crystal, symmetry, case, method, remark, result, experimental value
tetragonal FeSi₂ (iron disilicide), No. 140, -, DFT (PBEsol), not the ground state, mean atomic volume 12.0 Å³ per atom, FeSi2 (P4/mmm): volume = 12.47 Å³/atom (diffraction)
hexagonal MnGe (manganese monogermanide), No. 191, -, HISS, doubtful, lowest q = 0 optical phonon frequency ν_opt (minus sign if imaginary) 83.68 cm-1, -
V3GaN, Cmcm, -, r2SCAN+D3(BJ)-ATM, -, density of electronic states g(E) within roughly 0.4 eV on either side of the Fermi level 0.710 states/eV per atom, -
Ni2AuIn, P4/mmm, on the lattice of Pd2AuIn, DFT (PBEsol), -, density of electronic states g(E) within roughly 0.2 eV on either side of the Fermi level 0.436 states/eV per atom; max. atomic spin moment ms 0.000 μ_B, -
Mg2Cu3Ge, R-3m, -, DFT (PBEsol), without LO-TO splitting, highest phonon wavenumber at q = 0 (without LO–TO splitting) 308 cm-1, -
Cs4ZnP2, R-3m, +1.6% biaxial strain in the (0001) plane, DFT (r2SCAN), -, energy relative to the unstrained structure 2.131 meV/atom; mean in-plane stress σ∥ (positive = tensile) 0.480 GPa, -
β-gallium nitride, -, -, PET-MAD-S 1.6+D3(BJ) (machine-learned potential), -, orientation-averaged phonon thermal conductivity at 300 K 234.0 W/mK; directionally averaged lattice thermal conductivity at 300 K without isotope scattering 333.5 W/mK, GaN (P63mc): thermal conductivity = 2.3 W/(cm K) (bulk)
trigonal Au₉CdIn₂, No. 164, -, DFT (PBEsol), -, bulk elastic modulus 145 GPa, -
orthorhombic MgCa₂Pt₂, No. 71, -, DFT (PBEsol), -, total EPC strength λ 0.201; 300 K electron mean free path 17.31 nm, -
trigonal Ba₃SrTa₂O₉, No. 164, ε_biax = -1% in the (0001) plane, DFT (r2SCAN), -, lowest q = 0 optical phonon frequency ν_opt (minus sign if imaginary) -86.54 cm-1; average high-frequency dielectric constant 4.086; direction-averaged n(0) 2.021; birefringence (ne − no) -0.056, -
cubic LiBC₄As₄, No. 215, -, hybrid DFT (HSE06), -, mean atomic volume 31.0 Å³ per atom, -
rhombohedral NiRhF₆, No. 148, -, CHGNet 0.3.0 (machine-learned potential), -, lowest q = 0 optical phonon frequency ν_opt (minus sign if imaginary) 90.48 cm-1, -
Ta2Ti3Ge, R-3m, on the lattice of Ta2V3Ge, DFT (r2SCAN), -, average nearest-neighbor distance ⟨dNN⟩ 2.631 Å; average distance from the Ti site to its 6 nearest neighbors 2.502 Å, -
orthorhombic TiNbNi, No. 69, -, DFT (r2SCAN), -, theoretical bandgap 0.00 eV, -
MgGeP2O8, C2/m, -, WC, -, theoretical minimum direct band gap 3.519 eV, -
BaMg2P2O8, R-3, -, MGGAC, -, hole effective mass mh* harmonically averaged over directions 2.293 m_0, -